Simulation summary

When chalcopyrite copper gallium selenide (+1.6% (001) biaxial strain) is calculated with SevenNet-0 (machine-learned potential), the elastic strain energy is 1.938 meV per atom and the avg. in-plane stress (+ = tension) is 0.856 GPa.
We ran GGA-PBEsol on ordered ZnTe₀.₇₅S₀.₂₅ (space group P-43m) (remark: doubtful) and found that its average ε∞ is 8.609.
When MnFe (space group Pm-3m) (uniaxial strain ε = +1.5% along [111]) is calculated with GGA-PBEsol, the near-Fermi-level density of states (DOS, window half-width ≈ 0.2 eV) is 1.144 states/eV per atom, the average vF is 3.100 10⁵ m/s, the spin polarization P close to the Fermi level is 49.78 %, the largest single-site spin moment (m_max) is 1.638 Bohr magnetons, the elastic strain energy is 2.928 meV per atom and the σ (uniaxial, tension positive) is 5.889 GPa.
When ordered LiBr₀.₅Cl₀.₅ (space group Imma) is calculated with revPBE+D3(BJ) (remark: doubtful: it includes the strain energy of another functional's geometry), the formation energy is -1.90 eV per atom.
When HfPtS₄ (space group P2/m) (+2.4% (100) biaxial strain) is calculated with PBE+D3(BJ), the computed E_gap is 0.53 eV.
When BaSrHf₂O₆ (space group P4/mmm) is calculated with LAK, the volume per atom is 14.4 Å3/atom.
When K2GeAs2 (space group Ibam) is calculated with MACE-MPA-0 (machine-learned potential), the volume per atom is 31.4 Å3/atom. Experiment gives it a volume of 30.58 Å³/atom (diffraction).
We ran GGA-PBE on MgCr4O8 (space group F-43m) (no spin) and found that its volume per atom is 9.7 Å3/atom.
We ran DFT-LDA on Nb₃Mo₃Co₇ (space group R3m) (uniaxial strain ε = +2% along [0001]) and found that its mean lateral strain ε_lat is -0.496 %.
When Sc3NSe3 (space group P-62m) (+3% uniaxial strain along [11-20]) is calculated with DFT-LDA, the near-Fermi-level density of states (DOS, window half-width ≈ 0.2 eV) is 0.069 states/eV per atom.
We ran DFT-LDA on CsNS (space group Amm2) and found that its computed E_gap is 0.00 eV.
When famatinite Ga₀.₇₅Al₀.₂₅As (uniaxial strain ε = +2% along [100]) is calculated with GFN1-xTB (tight binding), the frequency of the lowest Γ-point optical mode (negative values denote imaginary frequencies) is 59.77 cm^-1.
We ran rSCAN on MgPd₆Au (space group P4/mmm) and found that its computed E_gap is 0.00 eV.
When a two-dimensional (2D) nanosheet of ZrSeTe (uniaxially strained in-plane by -2%, normal to a shortest lattice vector) is calculated with WC (remark: doubtful), the E_vac − EF is 4.85 eV.
We ran PET-OMat-S (machine-learned potential) on Pb2HfZrO6 (space group P4/mmm) (at 4 GPa) and found that its volume per atom is 14.2 Å3/atom.
We ran WC on CaAl₂HfO₆ (space group Imm2) and found that its computed E_gap is 4.10 eV.
We ran GGA-PBEsol on NaPt3C (space group P6/mmm) and found that its computed E_gap is 0.00 eV.
We ran GGA-PBE on KCu2VSe4 (space group Ama2) and found that its computed minimum direct energy gap is 0.911 eV.
We ran DFT-LDA on rocksalt scandium phosphide (space group Fm-3m) (remark: without LO-TO splitting) and found that its highest phonon wavenumber at q = 0 (without LO–TO splitting) is 334 cm^-1.
We ran DFT-LDA on IrAl₃ (space group R-3m) (uniaxial strain ε = -2.4% along [1-100]) and found that its near-Fermi-level density of states (DOS, window half-width ≈ 0.2 eV) is 0.383 states/eV per atom.
When In₅AlN₆ (space group P-4m2) is calculated with GGA-PBEsol, the crystallographic density Dx is 6.515 g/cc, the average distance from each atom to its closest neighbor is 2.100 angstrom, the lattice parameter a is 3.449 angstrom, the length of lattice vector c is 14.68 angstrom and the mean distance between the nitrogen site and the 4 closest atoms is 2.118 angstrom.
We ran SevenNet-l3i5 (machine-learned potential) on B2 RuSc (space group Pm-3m) and found that its polycrystalline longitudinal sound velocity is 5.196 km s⁻¹, its transverse wave speed cT in a polycrystalline solid is 2.388 km s⁻¹ and its Debye temperature from elastic constants is 314.0 K.
When TiS₂ (titanium(IV) sulfide) (space group P-3m1) (same cell size and shape as TiSe₂) is calculated with PBE+D3(BJ), the frequency of the lowest Γ-point optical mode (negative values denote imaginary frequencies) is 92.35 cm^-1.
When Co (space group Fm-3m) is calculated with DFT-LDA, the near-Fermi-level density of states (DOS, window half-width ≈ 0.2 eV) is 1.267 states/eV per atom, the average vF is 3.435 10⁵ m/s, the spin polarization P close to the Fermi level is -53.92 %, the Voigt–Reuss–Hill shear modulus is 124.2 GPa, the E_VRH is 321.9 GPa and the elastic constant C11 is 357.9 GPa. In experiments on it, the Young's modulus is 199.7 GPa (β (fcc), 298 K) and the C11 is 225 GPa (298 K). In experiments on Co (P63/mmc), the shear modulus is 76.532 GPa.
When Sr3HfSn2O9 (space group P4/mmm) is calculated with HSE, the computed E_gap is 3.24 eV.
We ran DFT-LDA on SnSi2 (space group I4/mmm) and found that its volume per atom is 18.8 Å3/atom.
We ran DFT-LDA on Sc₂GaAlO₆ (space group Cm) and found that its volume per atom is 10.2 Å3/atom.
We ran GGA-PBE on NbMoCo₆ (space group P-6m2) and found that its volume per atom is 11.7 Å3/atom.
We ran PET-OMat-S (machine-learned potential) on Fe₃PtNi₂ (space group P4/mmm) (remark: without LO-TO splitting) and found that its highest phonon wavenumber at q = 0 (without LO–TO splitting) is 266 cm^-1.
When NbNH (space group Pmn2₁) (same cell size and shape as NbNF) is calculated with r²SCAN, the average distance from each atom to its closest neighbor is 1.914 angstrom and the mean distance between the hydrogen site and the 2 closest atoms is 2.010 angstrom.
We ran PET-OMAD-S (machine-learned potential) on SiGe₅ (space group I-4m2) (remark: without LO-TO splitting) and found that its highest phonon wavenumber at q = 0 (without LO–TO splitting) is 382 cm^-1.
We ran GGA-PBE on WGeSi (space group Ibam) (uniaxial strain ε = +1.2% along [010]) and found that its near-Fermi-level density of states (DOS, window half-width ≈ 0.4 eV) is 0.189 states/eV per atom.